rSCAN gives ordered Sc0.5Al0.5N (P-6m2, No. 187) (using the GaAlN2 cell parameters) a theoretical band gap of 2.10 eV. PBE+D3(BJ) gives NbReS2Se2 (R3m, No. 160) a theoretical band gap of 0.00 eV. GGA-PBEsol predicts that Ga2AlPAs2 (Pm) (-2% biaxial strain in the (001) plane) has a theoretical band gap of 0.95 eV. SCAN predicts that AlO3Y (R32, No. 155) (-3% axial strain along [0001] at fixed cross-section) has a theoretical band gap of 4.70 eV. WC gives cubic LaCoO3 (Pm-3m) (at 2.5 GPa) a theoretical band gap of 0.00 eV. Experimentally, LaCoO3 (R-3c) at ambient pressure has a band gap of 0.3 eV (at an unstated temperature, by optical conductivity). GGA-PBE predicts that SnSiO4 (Cmmm) (-0.5% biaxial strain in the (001) plane) has a theoretical band gap of 2.25 eV. AM05 predicts that Pb3SSeTe (P3m1, No. 156) has a theoretical band gap of 0.42 eV. GGA-PBE gives ordered W0.5Mo0.5Sb (P-6m2, No. 187) (under biaxial strain of +1.6% in the (10-10) plane) a theoretical band gap of 0.00 eV. LDA gives SnPtS4 (P2/m) (+1% biaxial strain in the (100) plane) a theoretical band gap of 0.48 eV. GW (G₀W₀@PBE) predicts that ordered RbO3I0.5Br0.5 (Cm, No. 8) has a theoretical band gap of 4.75 eV. GGA-PBEsol predicts that ordered Sn0.2Ge0.2Si0.6 (R3m, No. 160) (biaxially strained by +2% in the (0001) plane, cell otherwise fixed) has a theoretical band gap of 0.00 eV. GW (G₀W₀@PBE) predicts that CdMoO6Si (P312, No. 149) (+3.6% [1-100] uniaxial strain) has a theoretical band gap of 3.10 eV. LDA gives YIn3O6 (R3) a theoretical band gap of 2.10 eV. GGA-PBE gives Al2Br3Cs2F3 (R3m, No. 160) (using the Cs2Tl2Br3F3 cell parameters) a theoretical band gap of 2.31 eV. GGA-PBE predicts that CNNb2 (Imma, No. 74) (-0.5% [100] uniaxial strain) has a theoretical band gap of 0.00 eV. r²SCAN0 gives BaF4Pd (I4/mcm, No. 140) a theoretical band gap of 4.70 eV. GGA-PBE gives ordered In0.5Ga0.25Al0.25As (R3m, No. 160) (-2.25% [0001] uniaxial strain) (remark: doubtful: the gap is so narrow that the bands may be crossed or inverted) a theoretical band gap of 0.14 eV. GW (G₀W₀@PBEsol) gives CaF2 (P42/mnm) (+2.4% biaxial strain in the (001) plane) a theoretical band gap of 10.27 eV. As measured, unstrained CaF2 (Fm-3m) has a band gap of 12.0 eV. GGA-PBE gives Mo3ReS8 (Pmm2, No. 25) a theoretical band gap of 0.00 eV. HSE gives cubic O3PbTi a theoretical band gap of 2.76 eV. HSE06@PBE gives LiBiO3 (R-3c) a theoretical band gap of 1.88 eV. Experimentally, LiBiO3 (Pccn) has an optical gap of 1.63 eV (diffuse reflectance). PBE0 gives AlB3N4 (Imm2) (at 4 GPa) a theoretical band gap of 4.19 eV. HSEsol gives Be3La2Sb4 (P-6m2, No. 187) a theoretical band gap of 0.00 eV. HSE06@PBE gives Na2O6SnW (R-3, No. 148) (under biaxial strain of +0.75% in the (0001) plane) a theoretical band gap of 4.64 eV.